Simulation summary

Y3NiLi2Al3 (P-62m) by PET-OMat-S (machine-learned potential) => volume 20 Å³/atom
TaMoW2Se8 (Pmm2) by GFN1-xTB (tight binding) => volume 19 Å³/atom
ordered Sr0.5Ca0.5B2C2 (I422, No. 97) by PBEsol => volume 11 Å³/atom
In2MgRh3 (Cmmm, No. 65) by PBEsol => volume 16 Å³/atom
Hf3TaSe8 (P2/m) by rVV10 => volume 25 Å³/atom
Au4Cd4InSn3 (P-43m, No. 215) by MS-PBEl => volume 23 Å³/atom
AgMgSr2 (P4/mmm, No. 123) by PBEsol => volume 32 Å³/atom
ordered Sc3AsSe1.5S0.5 (C2, No. 5) by r2SCAN => volume 20 Å³/atom
Mg4W3TeO16 (C2) by PET-OMat-S+D3(BJ) (machine-learned potential) => volume 11 Å³/atom
Al3Cu2 (C2/m, No. 12) by r2SCAN => volume 14 Å³/atom
Ca2Rh2Zn (C2/c) by MACE-MPA-0 (machine-learned potential) => volume 21 Å³/atom
zeta′-Au5Sn by r2SCAN => volume 18 Å³/atom; vs expt.: volume 17.88 Å³/atom (diffraction)